Calculated properties

cyclododecasulfur (S), at 4.5 GPa by r2SCAN+D3(BJ) => average volume per atom 20.8 Å³/atom; vs observed: S (Pnnm) at ambient pressure: volume 26.05 Å³/atom (diffraction)
RhCu2Al4 in Cmmm, No. 65 by PBEsol => bulk modulus K 139 GPa
Sr2AuAsO6 in C2/m, No. 12, +1.5% biaxial strain in the (010) plane by HSE06 (remark: doubtful) => direction-averaged hole mass m_h (harmonic mean) 3.217 m_e
ScGeBiTe4, isolated sheet by PBEsol (remark: doubtful) => EA 4.79 eV
Co4Si in I4/m, No. 87, spins parallel by r2SCAN => maximum local spin moment 1.536 Bohr magnetons
IrCu4Ag in P3m1, No. 156 by HSE06 => calculated band gap 0.00 eV
high-temperature BaSiO3, +1.2% biaxial strain in the (001) plane by PBEsol => calculated band gap 4.66 eV
Gd2S3-type Y2O3 in Pnma, No. 62, -0.8% biaxial strain in the (001) plane by r2SCAN => energy difference ΔE with respect to the unstrained lattice 1.745 meV/atom, average in-plane stress (σ_xx + σ_yy)/2 (tensile > 0) -2.532 GPa